In experiments on SiC (P63mc), the volume is 10.34 Å³/atom (8-layer polytype, diffraction). When 8H-SiC (P63mc) (started as P63mc (form 2)) is calculated with DFT-PBEsol, the atomic volume is 10.4 Å^3/atom.
We ran DFT (LDA) on NiWMoAl (F-43m) and found that its atomic volume is 13.8 Å^3/atom.
We ran DFT (LDA) on MoTaCN (P4/mmm) and found that its atomic volume is 10.2 Å^3/atom.
When RhO2 (P42/mnm) (at 1.5 GPa) is calculated with MACE-MPA-0 (machine-learned potential), the atomic volume is 10.8 Å^3/atom.